Compound	Symmetry	System	Functional	Result	observed
LaScNi2Sn2	P-3m1	at 3 GPa	r2SCAN+SOC	mean density of states in a window of roughly ±0.2 eV centred on E$_F$ 0.410 states/eV per atom	-
AgCu$_2$Bi	Pmmn	using the InCu$_2$Bi cell parameters	DFT-PBEsol	mean density of states in a window of roughly ±0.2 eV centred on E$_F$ 0.443 states/eV per atom	-
LaTi$_2$Ga$_4$	I4/mmm	-	SCAN	mean density of states in a window of roughly ±0.2 eV centred on E$_F$ 0.817 states/eV per atom	-
In$_4$RhCu	I422	-	DFT-HSE06	mean density of states in a window of roughly ±0.2 eV centred on E$_F$ 0.322 states/eV per atom	-
La2GaSn	Amm2	-	PBEsol+SOC	mean density of states in a window of roughly ±0.2 eV centred on E$_F$ 1.041 states/eV per atom; ⟨v$_F$⟩ 2.311 10⁵ m/s	-
Mg$_3$Pd$_4$Zn$_2$	P-3m1	-	BEEF-vdW	mean density of states in a window of roughly ±0.2 eV centred on E$_F$ 0.349 states/eV per atom	-
Sc$_3$ZrSb$_2$	P-4m2	-	MS2	mean density of states in a window of roughly ±0.2 eV centred on E$_F$ 0.791 states/eV per atom	-
ZrWNb$_2$	Fm-3m	using the ZrWMo$_2$ cell parameters	DFT-HSE06	mean density of states in a window of roughly ±0.2 eV centred on E$_F$ 1.025 states/eV per atom; ⟨v$_F$⟩ 6.027 10⁵ m/s	-
InSnSb2	Cmmm	on the lattice of AuSnSb2	DFT-r2SCAN	mean density of states in a window of roughly ±0.2 eV centred on E$_F$ 0.519 states/eV per atom	-
Mo$_3$N	P-6m2	-	DFT-HSE06	mean density of states in a window of roughly ±0.2 eV centred on E$_F$ 0.727 states/eV per atom; ⟨v$_F$⟩ 3.630 10⁵ m/s	-
ScCo$_2$Sn	Fm-3m	at a pressure of 5 GPa	OFR2	mean density of states in a window of roughly ±0.2 eV centred on E$_F$ 0.346 states/eV per atom; ⟨v$_F$⟩ 4.521 10⁵ m/s; spin polarisation near the Fermi level 76.92 %; highest spin moment of any atom 0.693 μB	ScCo2Sn (Fm-3m) at ambient pressure: ordered moment = 0.55 μB (for Co, magnetization at 5 K)
NiAl$_4$	I4/mmm	-	DFT-r2SCAN	mean density of states in a window of roughly ±0.2 eV centred on E$_F$ 0.307 states/eV per atom	-
TiSTe	P-3m1	-4.5% biaxial strain in the (0001) plane, other dimensions held	DFT-HSE06	mean density of states in a window of roughly ±0.2 eV centred on E$_F$ 0.363 states/eV per atom	-
Hf$_3$ZrN$_4$	Pmmm	-	DFT-PBEsol	mean density of states in a window of roughly ±0.2 eV centred on E$_F$ 0.303 states/eV per atom; G$_H$ 168.2 GPa; isotropic Young's modulus in the Voigt–Reuss–Hill (VRH) scheme 420.6 GPa; Poisson's ratio from the Hill-averaged bulk and shear moduli 0.250; polycrystalline longitudinal sound velocity 6.401 km s⁻¹; transverse sound velocity v$_t$ of the polycrystalline aggregate 3.696 km s⁻¹	-
Lu2IrNi3	R-3m	-	r2SCAN-L	mean density of states in a window of roughly ±0.2 eV centred on E$_F$ 0.907 states/eV per atom	-
InGa3AsSb3	R3m	-1.5% biaxial strain in the (0001) plane	r2SCAN+D3(BJ)+SOC	mean density of states in a window of roughly ±0.2 eV centred on E$_F$ 0.028 states/eV per atom	-